First-principles data

Calculations on monoclinic ordered Sn₀.₅Ge₂.₅N₄ [Pm] with LAK yield an electron band mass of 0.24 m_0.

Calculations on NbTiRu2O8 [P2/m] with PET-MAD-S 1.6 (machine-learned potential) yield a modulus of rigidity (Hill average) of 83.77 GPa, a Hill-averaged Young's modulus of 222.8 GPa, a Poisson's ratio ν_H in the Hill approximation of 0.330, a longitudinal sound speed in the polycrystalline material of 7.396 km/s, a transverse sound velocity v_t of the polycrystalline aggregate of 3.729 km/s and an elastic Debye temperature θ_D of 562.9 K.

Calculations on orthorhombic PtPd₃Ni₂Si₃ [Amm2] (uniaxially strained by +1% along [001]) with PET-OMAD-S (machine-learned potential) yield a V/N of 13.0 Å3/atom.

With DFT (PBE), we obtain for rhombohedral Mg₂SnSiO₆ [R3] (remark: doubtful) a hole effective mass (harmonic mean over directions) of 2.142 m_0.

Calculations on trigonal VWN₂ [P3̄m1] with MACE-MPA-0 (machine-learned potential) yield a V/N of 9.5 Å3/atom.

With PBE+D3(BJ), we obtain for hexagonal InTe [P6̄m2] (at p = 1.5 GPa) a V/N of 33.4 Å3/atom. Experiment gives InTe (Fm-3m) at ambient pressure a volume of 29.22 Å³/atom (diffraction).

Calculations on FeNiCl4 [Cmmm] with DFT (r2SCAN) yield a net spin moment of 0.33 Bohr magnetons per atom.

With PBE+U, we obtain for monoclinic AgFe₃F₁₀ [Cc] a net spin moment of 0.00 Bohr magnetons per atom.